Computed values

With PBE+D3(BJ), we obtain for LiInPCl (R3m) (at 2 GPa) a lattice constant a of 3.939 Å, a lattice constant c of 18.11 Å, a density of 3.852 g/cm³, a mean distance to the nearest neighbour of 2.489 Å, a shortest distance from Cl to its first shell of neighbours of 2.505 Å and a longest distance from Cl to its first shell of neighbours of 2.505 Å.

With DFT-PBEsol, we obtain for rorisite (CaFCl) (P4/nmm) (at 10 GPa) a volume of 14.8 Å³/atom. Measurements on CaFCl (P4/nmm) at ambient pressure find a volume of 17.23 Å³/atom (diffraction).